First-principles data

Within PBE, A15 AsV3 (#223) (remark: without LO-TO splitting) is found to have a highest zone-center phonon frequency of 287 cm-1.
Cd3Se2Te (Cmc21) (-1% biaxial strain in the (010) plane) was studied in HSE06@PBE, where its calculated smallest direct gap equals 1.009 eV.
CaO2Sn (#99) was studied in rev-vdW-DF2, where its calculated smallest direct gap equals 1.823 eV.
Al3GaIn2N6 (#8) was studied in PET-MAD-S 1.6 (machine-learned potential), where its volume equals 12.1 Å³/atom.
Within optB88-vdW, FeC2N2S2 (P-1) (+1.6% biaxial strain in the (001) plane, other dimensions held) is found to have a net magnetic moment of 0.00 μB/atom.
Within r²SCAN+rVV10, platinum monogermanide (#216) is found to have a volume of 21.3 Å³/atom. As measured, PtGe (Pnma) has a volume of 16.14 Å³/atom (diffraction).
Within PBEsol, a sheet of ZrNBr (-1% biaxial strain in its plane) is found to have a hole mass (harmonic mean over directions) of 1.794 m_e, an energy relative to the unstrained cell of 3.049 meV/atom and a mean in-plane stress, positive in tension of -2.394 N/m.
ClCsIK (#160) was studied in PET-MAD-S 1.6 (machine-learned potential), where its formation energy equals -2.04 eV/atom.
AgCo2Ta (#123) was studied in SevenNet-0 (machine-learned potential), where its shear modulus (Hill average) equals 42.37 GPa, its Young's modulus (Hill average) equals 117.3 GPa, its elastic constant C11 equals 216.5 GPa, its elastic constant C12 equals 116.0 GPa, its elastic constant C13 equals 165.6 GPa and its elastic constant C33 equals 228.6 GPa.
O9ReW2 (#164) was studied in MACE-MPA-0 (machine-learned potential), where its shear modulus (Hill average) equals 111.0 GPa, its Young's modulus (Hill average) equals 282.0 GPa, its elastic constant C11 equals 345.5 GPa, its elastic constant C12 equals 103.1 GPa, its elastic constant C13 equals 163.7 GPa and its elastic constant C33 equals 287.4 GPa.
Within LDA, Sn4S5Se3 (Cm) (remark: doubtful) is found to have a mean electron effective mass of 0.31 m_e.
CdCs2F6Pb (#225) was studied in PBEsol, where its lattice constant a equals 9.271 Å, its density equals 5.829 g/cm³ and its mean distance to the nearest neighbour equals 2.458 Å.
HfO6Sr2Ti (#38) was studied in PBE, where its hole mass (harmonic mean over directions) equals 1.326 m_e.
Within PBE, Cd2MnSe4Zn (#8) (at the lattice parameters of Cd2MnZnS4) is found to have a net magnetic moment of 0.62 μB/atom.
Within r2SCAN, Ruddlesden–Popper Sr3V2O7 (I4/mmm) is found to have a largest spin moment on one atom of 0.910 μB.
NbRu2Ti (#225) was studied in PBE, where its volume equals 15.3 Å³/atom.
Ge2MoNbSi6W2 (#6) (under biaxial strain of +2% in the (001) plane) was studied in PBEsol, where its density of states within about 0.4 eV of the Fermi level equals 0.241 states/eV per atom, its energy relative to the unstrained cell equals 15.23 meV/atom and its mean in-plane stress, positive in tension equals 8.473 GPa.
Within PET-OMAD-S (machine-learned potential), Hf2N3Ti (#164) (ε_biax = +4.5% in the (0001) plane, all other strains zero) is found to have an energy relative to the unstrained cell of 68.39 meV/atom and a mean in-plane stress, positive in tension of 21.12 GPa.
Al3AsP2 (#119) was studied in HSE06@PBE, where its calculated band gap equals 2.16 eV.
CrSi2-type tantalum digermanide was studied in PBE, where its density of states within about 0.2 eV of the Fermi level equals 0.375 states/eV per atom.
rock-salt strontium monoselenide (#225) was studied in PBE0@PBE, where its calculated smallest direct gap equals 4.497 eV. Experimentally, it has a smallest direct gap of 4.47 eV (NaCl structure, 2 K, at X).
rhombohedral lanthanum aluminium oxide (under biaxial strain of +0.8% in the (0001) plane) was studied in PBE, where its volume equals 11.3 Å³/atom. As measured, unstrained LaAlO3 (R-3c) has a volume of 11.05 Å³/atom (diffraction).
Hg5MgS3Se3 (#156) was studied in PBEsol, where its calculated band gap equals 0.00 eV.
Within PBE+D3(BJ), ordered InSe0.625S0.375 (#156) is found to have an elastic constant C13 of 13.63 GPa, an elastic constant C33 of 34.62 GPa and an elastic constant C44 of 10.58 GPa.
A two-dimensional crystal of Pt2S6Sn was studied in SevenNet-0 (machine-learned potential), where its formation energy equals -0.34 eV/atom.
Within PET-OMat-S (machine-learned potential), MgSe4Y2 (#156) (P = 1.5 GPa) is found to have a volume of 32.3 Å³/atom.
Within PBEsol, Hf3Zr2TiN6 (C2/m) (+3.6% uniaxial strain along [001]) is found to have a volume of 11.4 Å³/atom.
trigonal Te (P3221) (+1.6% biaxial strain in the (0001) plane, other dimensions held) was studied in PET-MAD-S 1.6+D3(BJ) (machine-learned potential) (remark: without LO-TO splitting), where its highest zone-center phonon frequency equals 137 cm-1. Measurements on unstrained Te (P3221) find a highest zone-centre phonon of 142 cm⁻¹ (Raman).
MnCo3PbSn3 (R3) was studied in optB88-vdW, where its net magnetic moment equals 0.33 μB/atom.
half-Heusler GeHfPt was studied in PW91, where its hole mass (harmonic mean over directions) equals 0.302 m_e, its shear modulus (Hill average) equals 59.84 GPa, its Young's modulus (Hill average) equals 158.5 GPa, its elastic constant C11 equals 206.3 GPa and its elastic constant C12 equals 122.7 GPa.
Au3Mg (#221) was studied in revPBE, where its density of states within about 0.2 eV of the Fermi level equals 0.315 states/eV per atom and its mean Fermi velocity equals 10.47 10⁵ m/s.
BaHfN2 (#160) (under biaxial strain of -1.2% in the (0001) plane) was studied in HSE06@PBE, where its calculated band gap equals 2.82 eV. In the lab, unstrained BaHfN2 (P4/nmm) shows a band gap of 2.17 eV (polycrystal, optical absorption edge).